First-principles data

According to PBE+U, tetragonal LiNi2AlO4 (P4/nmm, tetragonal) has a magnetization M of 0.0 μ_B/atom.

At the HSE06 level, cubic La2CoTiO6 (Fm-3m, cubic) shows a magnetization M of 0.1 μ_B/atom.

At the PBEsol level, orthorhombic MnFe2Co2Ni7 (Pmmm, orthorhombic) shows a magnetization M of 1.4 μ_B/atom.

According to PBE+U, monoclinic Ag2CrF5 (C2/c, monoclinic) has a magnetization M of 0.0 μ_B/atom.

When FePt (P4/mmm) is measured, the saturation moment per atom is 1.7 μB (magnetization). At the r2SCAN level, cubic iron platinum (Pm-3m, cubic) (remark: not the ground state) shows a magnetization M of 1.8 μ_B/atom.

According to AM05, rhombohedral Co5Mo3 (R32, rhombohedral) (fixed W5Mo3 cell) has a magnetization M of 0.4 μ_B/atom.

According to PBEsol, PtCrO2 (C2/m) has a magnetization M of 0.0 μ_B/atom.

According to PBE+U, orthorhombic CrZn3Fe8O16 (C222, orthorhombic) has a magnetization M of 1.3 μ_B/atom.

At the PBEsol level, orthorhombic Cs2CoSe2 (Ibam, orthorhombic) (+0.8% (100) biaxial strain) (remark: not the ground state) shows a magnetization M of 0.6 μ_B/atom.

At the revPBE level, rhombohedral InFe3O6 (R3, rhombohedral) shows a magnetization M of 0.5 μ_B/atom.

According to PBE, C15 HfCo2 (alternating spin-up and spin-down (001) planes) (remark: doubtful) has a magnetization M of 0.0 μ_B/atom.

According to PBEsol, PbBiFeTiO6 (Imm2) (-1.5% biaxial strain in the (100) plane, other dimensions held) has a magnetization M of 0.5 μ_B/atom.

In experiments on MnNi2Sb (Fm-3m), the saturation moment per atom is 0.825 μB. At the PBEsol level, hexagonal MnNi2Sb (P63/mmc, hexagonal) shows a magnetization M of 1.0 μ_B/atom.

In the lab, unstrained FeCr2S4 (spinel, Fd-3m) shows a saturation moment per atom of 0.214 μB. At the PBEsol level, cubic iron chromium sulfide (Fd-3m, cubic) (uniaxial strain ∥ [110]: +1.2%) shows a magnetization M of 0.3 μ_B/atom.

According to r2SCAN, orthorhombic BaSrRu2O6 (Imm2, orthorhombic) has a magnetization M of 0.4 μ_B/atom.

At the RPBE level, cubic LiSrTiH6 (F-43m, cubic) (uniaxial strain ∥ [111]: -3%) shows a magnetization M of 0.1 μ_B/atom.

At the r2SCAN level, monoclinic MgCd2MnS4 (Pm, monoclinic) shows a magnetization M of 0.6 μ_B/atom.

At the r2SCAN level, tetragonal VRh2Sn (I4/mmm, tetragonal) (-0.5% (001) biaxial strain) shows a magnetization M of 0.5 μ_B/atom.

According to PBE, Ni7Au (P4/mmm) (-3% biaxial strain in the (001) plane) has a magnetization M of 0.5 μ_B/atom.

At the revPBE level, a sheet of VFeCl6 shows a magnetization M of 0.4 μ_B/atom.

According to PBE, Hf4CoCu (C2/m) (+1.5% uniaxial strain along [010], other dimensions held) has a magnetization M of 0.1 μ_B/atom.

At the PBEsol level, rhombohedral Fe4PbSi3 (R3, rhombohedral) shows a magnetization M of 0.5 μ_B/atom.

At the PBE level, trigonal La3FeAl2O9 (P-3m1, trigonal) ([1-100], [11-20] shear strain component = +3.6%) (remark: doubtful) shows a magnetization M of 0.3 μ_B/atom.

In the lab, Ni (Fm-3m) shows a saturation moment per atom of 0.616 μB. At the rSCAN level, Ni (Fm-3m) shows a magnetization M of 0.7 μ_B/atom.